formula  space group  case  theory  remark  result  expt.
HfV3O8  Cmmm  -  PET-OMat-S (machine-learned potential)  -  lowest optical phonon at the zone centre (negative if imaginary) 82.09 cm⁻¹  -
KNb4O5F  P4/mmm  -  r²SCAN  -  lattice constant a 4.161 Å; lattice constant c 8.374 Å; density 5.838 g/cm³; mean distance to the nearest neighbour 2.171 Å; shortest distance from F to its first shell of neighbours 2.195 Å; longest distance from F to its first shell of neighbours 2.195 Å  a = 4.155, c = 8.377 Å (X-ray diffraction)
cubic titanium trialuminide  -  -  TPSS  -  formation energy -0.4 eV per atom  TiAl3 (γ, I4/mmm): formation enthalpy = -142.3 kJ/mol
ScGaAl2N4  Pm  -  PBEsol  -  volume 12 Å³ per atom  -
Ge2SiC  Pmm2  -1% uniaxial strain along [010]  PET-MAD-S 1.6 (machine-learned potential)  doubtful: it relaxed to a cell whose proportions differ from the given one's by over 8%  lowest optical phonon at the zone centre (negative if imaginary) 145.8 cm⁻¹  -
Bi2FeAlO6  R3  -  PBE  doubtful  mean electron effective mass 7.55 electron masses  -
Hf3TiO8  Amm2  -  HSEsol  -  theoretical smallest direct gap 4.347 eV  -
2H-carborundum  P6_3mc  started as wurtzite  PBEsol  -  theoretical smallest direct gap 3.858 eV  SiC (3C, F-43m): smallest direct gap = 6.0 eV (298 K)
NbW3S7Se  Pm  +2% biaxial strain in the (001) plane  GFN1-xTB (tight binding)  -  energy relative to the unstrained cell 8.574 meV/atom; mean in-plane stress, positive in tension 3.703 GPa  -
TaNbCN  Pmm2  -  r²SCAN  -  theoretical band gap 0.0 eV  -
TaNbC  P3m1  +1.5% biaxial strain in the (0001) plane, other dimensions held  LDA  -  theoretical band gap 0.0 eV  -
BiBr3  C2/m  -  HSE06@PBE  -  theoretical smallest direct gap 3.421 eV  -
CaMg2As2  P-3m1  -  RPBE  without LO-TO splitting  highest zone-center phonon frequency 275 cm⁻¹  -
CoNiGeSi  Pm  -2.4% uniaxial strain along [100]  MACE-MPA-0 (machine-learned potential)  -  volume 13 Å³ per atom  -
OsIrSe4  P2/m  -  LDA  -  volume 20 Å³ per atom  -
W2CrOsO12  Imm2  -  PET-OMat-S (machine-learned potential)  -  shear modulus (Hill average) 97.79 GPa; Young's modulus (Hill average) 239.6 GPa; Poisson's ratio (Hill average) 0.225; longitudinal speed of sound in a polycrystal 6.798 km/s; transverse speed of sound in a polycrystal 4.048 km/s; elastic Debye temperature 554.3 K  -